## AlGa2P3O12 in C2
PBE results
lattice constant a: 8.717 Å
lattice constant b: 5.023 Å
lattice constant c: 11.21 Å
density: 3.055 g/cm³
mean distance to the nearest neighbour: 1.588 Å
β of the conventional cell: 90.65 °

## InSbSe2Te in R3m, on the lattice of BiSbSe2Te
PBE+D3(BJ) results
bulk modulus: 23 GPa

## PtZn2 in Fm-3m
PET-MAD-S 1.6 (machine-learned potential) results
volume: 17 Å³ per atom

## Sr2ZnBi2 in Ibam, +2.4% uniaxial strain along [001]
r2SCAN results
lattice constant a: 7.000 Å
lattice constant b: 13.80 Å
lattice constant c: 7.085 Å
density: 6.389 g/cm³
mean distance to the nearest neighbour: 3.017 Å
shortest distance from Bi to its first shell of neighbours: 2.839 Å

## CdZn2Te3 in P3m1
PBE results
lowest optical phonon at the zone centre (negative if imaginary): 31.11 cm⁻¹

## TiSnSi2O8 in P3, at 4.5 GPa
HSEsol results
theoretical smallest direct gap: 5.468 eV

## PbSbO3 in Pm-3m
PBE results
volume: 15 Å³ per atom

## Ag3In3SnSb in Pmm2, -2.4% uniaxial strain along [010]
PBEsol results
longest distance from Ag to its first shell of neighbours: 3.174 Å
mean transverse strain: 0.971 %

## Mo4Se7Te in Pm, +4.5% biaxial strain in the (001) plane, other dimensions held
PBE+D3(BJ) results
mean distance to the nearest neighbour: 2.575 Å
shortest distance from Se to its first shell of neighbours: 2.551 Å
longest distance from Se to its first shell of neighbours: 2.569 Å

## Al6P2As3Sb in Cm, -0.8% uniaxial strain along [001]
PBE results
volume: 23 Å³ per atom

## ordered Sn0.125Si0.875C in R3m
GFN1-xTB (tight binding) results
mean electron effective mass: 0.51 electron masses

## cubic indium mononitride, at 3 GPa
PBE results
volume: 16 Å³ per atom
experiment: InN (P63mc) at ambient pressure: volume = 15.39 Å³/atom (diffraction)

## ordered Si2.5Ge1.5C in I-4m2
GFN1-xTB (tight binding) results
volume: 17 Å³ per atom

## TaSb2PO10 in Amm2
PET-OMat-S (machine-learned potential) results
lowest optical phonon at the zone centre (negative if imaginary): -244.5 cm⁻¹

## L1₁-ordered PtCu, +2% biaxial strain in the (0001) plane, other dimensions held
PBE results
mean distance to the nearest neighbour: 2.700 Å
shortest distance from Pt to its first shell of neighbours: 2.700 Å
longest distance from Pt to its first shell of neighbours: 2.791 Å

## Cd6SSe5 in P3m1
vdW-DF-cx results
volume: 28 Å³ per atom

## LuInGa2O6 in P-3m1, -2% biaxial strain in the (0001) plane
PBEsol results
volume: 11 Å³ per atom

## orthorhombic LaScO3 in Pnma
PBEsol results
volume: 13 Å³ per atom
experiment: volume = 13.31 Å³/atom (diffraction)

## Fe2Sb in P4/nmm
PBEsol results
density of states within about 0.2 eV of the Fermi level: 0.935 states/eV per atom
spin polarisation near the Fermi level: -31.90 %
largest spin moment on one atom: 2.358 μB

## CoCuAl2 in P4/mmm, +1.5% uniaxial strain along [001]
PBE results
lattice constant a: 2.868 Å
lattice constant c: 6.099 Å
density: 5.841 g/cm³
mean distance to the nearest neighbour: 2.506 Å
shortest distance from Al to its first shell of neighbours: 2.474 Å
longest distance from Al to its first shell of neighbours: 3.265 Å

## cubic lutetium dihydride
PET-OMAD-S (machine-learned potential) results
lowest optical phonon at the zone centre (negative if imaginary): 992.3 cm⁻¹

## ordered Al0.25Ga0.75P in P-43m, +2.4% biaxial strain in the (001) plane
PBE results
hole mass (harmonic mean over directions): 0.217 m_e
energy relative to the unstrained cell: 9.407 meV/atom
mean in-plane stress, positive in tension: 2.907 GPa

## CuGeO2 in P4/nmm
PBE results
density of states within about 0.2 eV of the Fermi level: 0.309 states/eV per atom

## K2TaVO6 in P4/mmm, on the lattice of K2TaNbO6
r2SCAN results
lowest optical phonon at the zone centre (negative if imaginary): -617.2 cm⁻¹

## MgO in F-43m
HSE06@PBE results
theoretical smallest direct gap: 5.211 eV
experiment: MgO (Fm-3m): band gap = 7.8 eV (direct)

## ordered MoSe1.5Te0.5 in P3m1, +1% uniaxial strain along [11-20]
PBE+D3(BJ) results
mean transverse strain: -0.191 %

## cadmium aluminum oxide in I-4, at 4 GPa
SevenNet-l3i5 (machine-learned potential) results
volume: 13 Å³ per atom

## AgCu2Al in R3m
PET-OMAD-S (machine-learned potential) results
volume: 13 Å³ per atom

## HfZrSnSe6 in P3m1, +1% biaxial strain in the (0001) plane
PBE+D3(BJ) results
strain normal to the (0001) plane: -0.522 %

## ordered Sc0.75In0.25N in C2/m, +2.25% biaxial strain in the (001) plane, other dimensions held
PBE results
mean electron effective mass: 0.52 electron masses

## K2NaNb3Se9 in P3m1
PBE results
volume: 28 Å³ per atom

## GeSi5 in C2/m
PBEsol results
volume: 20 Å³ per atom